C40 VSi2 (+2% biaxial strain parallel to (11-20)) was studied in HSE, where its V/N equals 12.8 A^3/atom. In experiments on unstrained VSi2 (P6422), the volume is 12.82 Å³/atom (diffraction).

Within r²SCAN, CaNiSi3 (I4mm) is found to have a ρ0λ along c of 20.52 10⁻¹⁶ Ω m².

SrIn2O4 (Pnma) (+1.6% biaxial strain in the (001) plane, other dimensions held) was studied in HSE, where its computed lowest direct bandgap equals 3.315 eV. Experimentally, unstrained SrIn2O4 (tunnel structure, Pnma) has a band gap of 3.6 eV.

L12 Fe3Ga (Pm-3m) was studied in rMS-RPBEl, where its computed VBM–CBM gap equals 0.00 eV.

ordered Ge0.5Sn0.5O2 (P2/c) was studied in GLLB-SC, where its computed lowest direct bandgap equals 3.764 eV.

ZrO2 (R-3m) was studied in rVV10, where its V/N equals 13.8 A^3/atom. In the lab, ZrO2 (P21/c) shows a volume of 11.73 Å³/atom (298 K, diffraction).

D019 Fe3Sn (P6_3/mmc) (uniaxial [1-100] strain of +1%) was studied in GGA-PBEsol, where its lowest optical phonon frequency at Γ (imaginary shown as negative) equals 107.1 1/cm.

Within r²SCAN, Ga2FeAsS3 (Cm) (remark: not the ground state) is found to have a largest atomic spin magnetic moment of 3.660 μ_B.

Li2SrTe2 (P-3m1) was studied in GGA-PBEsol, where its Debye temperature from elastic constants equals 232.0 K.

Within r²SCAN+SOC, GaAl2Bi3 (Imm2) (on the lattice of GaAl2Sb3) is found to have a computed VBM–CBM gap of 0.00 eV.

LaBrI2 (Cmcm) (+1.5% biaxial strain in the (010) plane) was studied in HSE06+D3, where its computed VBM–CBM gap equals 3.45 eV.

Within GGA-PBEsol, W2MoC2Si (Cm) is found to have an a-axis lattice constant of 8.070 Å, a lattice constant b of 2.949 Å, a cell parameter along the c axis of 6.020 Å, a mass per unit volume of 12.12 g/cm3, a mean nearest-neighbor separation of 2.198 Å and a conventional-cell β of 99.42 degrees.